LDA run on B2 CoFe (Pm-3m, No. 221) finished: cell volume per atom = 10.6 Å³/atom; vs expt.: volume = 11.66 Å³/atom (diffraction)
r2SCAN run on tetragonal barium neodymium vanadium oxide BaNdV₂O₅ (P4/mmm, No. 123) (remark: doubtful) finished: cell volume per atom = 13.1 Å³/atom
HSE06 run on tetragonal AgCu₃In₃ intermetallic (I4mm, No. 107) (remark: doubtful: it relaxed to a cell whose proportions differ from the given one's by over 8%) finished: cell volume per atom = 17.8 Å³/atom
HSE12s run on trigonal Ta₄Nb₅ intermetallic (P-3m1, No. 164) finished: cell volume per atom = 17.9 Å³/atom
r2SCAN run on orthorhombic As1 Ga4 Te3 (Cmmm, No. 65) finished: cell volume per atom = 23.4 Å³/atom
PBEsol run on body-centered cubic Ag finished: cell volume per atom = 16.8 Å³/atom; vs expt.: Ag (Fm-3m): volume = 17.06 Å³/atom (diffraction)
HSE06 run on Pd5Cu (P-6m2) finished: cell volume per atom = 14.5 Å³/atom
r²SCAN+rVV10 run on trigonal iron silicide Fe₅Si (P-3m1, No. 164), -0.5% biaxial strain in the (0001) plane (remark: doubtful) finished: cell volume per atom = 11.3 Å³/atom
PET-MAD-S 1.6 (machine-learned potential) run on SrPdCl6 (R-3m) (remark: doubtful: it relaxed to a cell whose proportions differ from the given one's by over 8%) finished: cell volume per atom = 29.9 Å³/atom
HSE06 run on β-BeO, -1% uniaxial strain along [100] finished: cell volume per atom = 7.1 Å³/atom; vs expt.: unstrained BeO (P42/mnm): volume = 6.97 Å³/atom (diffraction)
r2SCAN run on A15 Zr₃Au, -3% biaxial strain in the (110) plane finished: cell volume per atom = 20.2 Å³/atom; vs expt.: unstrained Zr3Au (Pm-3n): volume = 20.64 Å³/atom (diffraction)
PBEsol run on Ba2Ag4In3Ga (P-4m2) finished: cell volume per atom = 25.2 Å³/atom